Calculated properties

formula  symmetry  system  functional  volume [Å³/atom]  measured
W8Nb2Ta  C2/m, #12  -  DFT (r2SCAN)  16  -
Ru2ScLu  Fm-3m, #225  -  DFT (r2SCAN)  17  -
Gd2CN3I  Cmmm, #65  -  DFT (r2SCAN)  18  -
ScNbRu2  Fm-3m  -  r²SCAN+rVV10  16  -
Bi2InK2  C2/m, #12  -  r²SCAN+rVV10  36  -
Ti3SbN  Cmcm, #63  -  DFT (r2SCAN)  15  -
1T-Nb2CS2  -  -  vdW-DF3-opt2  16  volume 15.82 Å³/atom (diffraction)
TeS2  R-3m, #166  -  HSE06+D3  23  -
Sb6As2Te3  R-3m, #166  -  r²SCAN+D4  29  -
CsCl-type PdSc  -  -  DFT (PBEsol)  17  volume 17.69 Å³/atom (diffraction)
Ag2InF6  P42/mnm  -  hybrid DFT (HSE06)  15  -
ErPO4  I41/amd  -  DFT (r2SCAN)  12  volume 11.73 Å³/atom (diffraction)
MgCu2GeO4  Pmn2_1, #31  NM calculation  r²SCAN+U  12  -
CuEr4S3  Cmmm, #65  -  DFT (r2SCAN)  21  -
TlGd7Mo12O48  Cm  -  DFT (r2SCAN)  17  -
BiHg8  I4/mmm, #139  -  DFT (r2SCAN)  27  -
Al7Cu24Li  Imm2, #44  -  DFT (r2SCAN)  12  -
Rh8InK7Rb16Cl48  P-3m1, #164  -  DFT (r2SCAN)  33  -
OsGd2  Fm-3m, #225  -  r²SCAN+rVV10  26  -
BeTa2Si  P2_1/m, #11  -  DFT (r2SCAN)  14  -
Zr5O2  C2/c  -  DFT (r2SCAN)  17  -
BaPbB2O6  R-3, #148  -  r²SCAN+rVV10  14  -
TmLiSiO4  Pnma, #62  -  hybrid DFT (HSE06)  12  -
Al8In7Zn8SbO32  C2/m, #12  -  r²SCANh  12  -